## gallium selenide Ga$_{2}$Se$_{3}$ (P6$_{1}$22, hexagonal)
DFT (PBEsol) results
mean atomic volume: 24.7 Å³/atom
experiment: Ga2Se3 (Cc): volume = 24.56 Å³/atom (diffraction)

## tantalum niobium carbide Ta$_{2}$NbC$_{3}$ (I4/mmm, tetragonal), (001) facet, film thickness 13.4 Å
PW91 results
remark: doubtful: it includes the strain energy of another functional's geometry
γ$_{surf}$: 1.41 J m-2

## GaSe, neutral Ga vacancy in a sheet, under -0.8% of biaxial strain in its plane, 36-atom cell
DFT (PBEsol) results
out-of-plane distance between the outermost atoms: 4.929 angstrom
average nearest-neighbor outward relaxation at the defect site: -0.648 angstrom
maximum host-atom displacement Δr$_{max}$: 1.185 angstrom

## alpha-quartz SiO$_{2}$(0001) slab (P3$_{2}$21, trigonal), film thickness 9.2 Å
DFT (PBEsol) results
electron affinity χ: 4.96 eV
experiment: SiO2 (phase not stated): electron affinity = 0.9 eV

## indium gallium aluminum nitride InGa$_{2}$Al$_{2}$N$_{5}$ (Cm, monoclinic)
DFT-LDA results
remark: doubtful: it includes the strain energy of another functional's geometry
E$_{form}$: -1.00 eV/atom

## niobium vanadium nitride NbVN$_{2}$ (P-6m2, hexagonal), Ta$_\text{Nb}$ center, 25% Ta substitution
r2SCAN meta-GGA results
density of states N(E) averaged over approximately E$_{F}$ ± 0.4 eV: 0.168 states/eV per atom

## monoclinic Sb2SSeTe (P21/m)
SevenNet-0 (machine-learned potential) results
remark: without LO-TO splitting
highest Γ-point phonon frequency: 231 cm⁻¹

## calcium zinc cadmium oxide Ca$_{10}$ZnCdO$_{12}$ (C2/m, monoclinic)
r2SCAN meta-GGA results
formation energy referenced to the P2/m phases of Ca$_{5}$ZnO$_{6}$ and Ca$_{5}$CdO$_{6}$: 1.834 meV/atom

## palladium telluride PdTe$_{2}$ (Pa-3, cubic), (001) facet, film thickness 16.7 Å
r2SCAN meta-GGA results
work function φ: 4.73 eV

## GeSb (Fm-3m), (001) surface, 11.4 Å film
MS2 results
density of states N(E) averaged over approximately E$_{F}$ ± 0.2 eV: 0.452 states/eV per atom

## tin germanide SnGe$_{7}$ (P3m1, trigonal)
DFT (PBEsol) results
lattice constant a: 4.098 angstrom
lattice parameter c: 13.40 angstrom

## GeSb2S2Te2 (R3m), sheet, 1 layer
HSEsol results
remark: doubtful: the step to a band edge, which was taken from another method's bands, may not hold here
calculated smallest valence-to-conduction band gap at the same k-point: 0.418 eV

## intermetallic Cu$_{2}$Al$_{5}$ (P-1, triclinic), Si$_\text{Al}$ center (next to 8 Al and 4 Cu), 1 of 25 replaced
DFT-LDA results
lattice constant a: 2.715 angstrom
unit cell dimension b: 6.044 angstrom
lattice parameter c: 6.515 angstrom
⟨d⟩ from the doped site to its 12 NNs: 2.690 angstrom
relative change in volume per atom: -0.441 %

## vanadium titanium silicide VTi$_{3}$Si$_{4}$ (Pmmm, orthorhombic), neutral antisite vanadium on the Si sublattice (site 1 of 2), 32-atom cell, chemical potentials of the pure elements
r2SCAN meta-GGA results
defect formation enthalpy ΔH$_{f}$: 0.33 eV

## europium oxide EuO (Fm-3m, cubic), (001) facet, film thickness 5.1 Å
HSEsol results
net spin moment: 3.50 Bohr magnetons per atom

## SnSeS(110) slab (Imma, orthorhombic), film thickness 10.8 Å
HSE06@PBE results
valence band maximum below the vacuum level: 6.42 eV

## Nb$_{3}$As$_{3}$IBr$_{2}$ (Cm, monoclinic)
DFT (PBE) results
mass density: 6.101 g/cm^3
mean distance to the closest neighbouring atom: 2.596 angstrom
lattice constant a: 19.40 angstrom
unit cell dimension b: 3.458 angstrom
lattice parameter c: 6.416 angstrom
interaxial angle β in the conventional cell: 92.29 deg

## Zn$_{2}$Cd$_{2}$Se$_{2}$STe (Pmm2, orthorhombic)
GLLB-SC results
remark: doubtful
hole effective mass m$_{h}$* harmonically averaged over directions: 0.490 m₀

## YScIn$_{2}$Al$_{2}$N$_{6}$ (P3m1, trigonal), Va$_\text{N}^{0}$ center (site 2 of 6), 36-atom host supercell
DFT (PBEsol) results
remark: doubtful
total magnetization of the cell: 0.191 μ_B
largest on-site spin moment: 0.009 μ_B

## hexagonal MgB$_{2}$
DFT-LDA results
mean atomic volume: 9.2 Å³/atom
experiment: volume = 9.68 Å³/atom (diffraction)

## hafnium titanium sulfide Hf$_{3}$TiS$_{8}$ (P2/m, monoclinic), Ti$_\text{i}^{0}$ center, 24-atom host supercell
DFT (PBE) results
remark: doubtful: the moment doesn't fit the electron count, so bands are partly filled on this k-mesh
total magnetization of the cell: 0.681 μ_B
largest on-site spin moment: 0.194 μ_B

## bismuth indium selenide BiInSe$_{3}$ (R3m, rhombohedral), 2D sheet, thickness of 3 layers
PBE+D3(BJ) results
cleaving energy: 0.41 J m-2

## platinum selenide PtSe$_{2}$, Cl$_\text{Se}$ center in a sheet, 1 of 24 replaced
DFT (PBEsol) results
work function φ: 4.52 eV

## α-Ta2C (P-3m1), neutral C vacancy, under -1.5% of biaxial strain in the (0001) plane, 27-atom cell
DFT (PBEsol) results
density of states N(E) averaged over approximately E$_{F}$ ± 0.4 eV: 0.397 states/eV per atom

## TiMg (Pm-3m), (110) surface, 9.4 Å film
EAM (force field) results
γ$_{surf}$: 0.47 J m-2

## Ge$_{3}$C(11-20) slab (P-6m2, hexagonal), film thickness 3.6 Å
DFT (PBE) results
mean distance to the closest neighbouring atom: 2.063 angstrom
film thickness measured between the outermost atomic centers: 3.533 angstrom
minimum distance between any two atoms: 1.408 angstrom

## HfWNi4, (100) film, about 8 Å thick ({001} on the underlying tetragonal axes), with Pt for the outermost Ni
DFT (PBEsol) results
work function φ: 5.19 eV

## WMoSO$_{3}$, 2D sheet
DFT (PBEsol) results
mean distance to the closest neighbouring atom: 2.077 angstrom
out-of-plane distance between the outermost atoms: 2.888 angstrom
lattice constant a: 2.888 angstrom
unit cell dimension b: 4.968 angstrom
avg. distance from O to its 3 NNs: 2.042 angstrom
avg. distance from S to its 3 NNs: 2.366 angstrom

## ruthenium nickel germanide RuNiGe$_{4}$ (R-3m, rhombohedral), Va$_\text{Ru}^{0}$ center, 24-atom cell, chemical potentials of the pure elements
PET-OMat-S (machine-learned potential) results
defect formation enthalpy ΔH$_{f}$: 0.95 eV

## HgCd$_{2}$S$_{2}$Se (P3m1, trigonal)
DFT (PBEsol) results
lattice constant a: 4.192 angstrom
lattice parameter c: 10.27 angstrom
mass density: 6.043 g/cm^3
mean distance to the closest neighbouring atom: 2.545 angstrom
minimum distance between any two atoms: 2.514 angstrom

## ZrTiSi4 (P2/c)
r2SCAN meta-GGA results
density of states N(E) averaged over approximately E$_{F}$ ± 0.4 eV: 0.329 states/eV per atom

## intermetallic MnNiZn$_{2}$(110) slab (P4/mmm, tetragonal), film thickness 3.7 Å
DFT-LDA results
density of states N(E) averaged over approximately E$_{F}$ ± 0.2 eV: 0.720 states/eV per atom
near-E$_{F}$ spin polarization: -36.83 %
largest on-site spin moment: 3.001 μ_B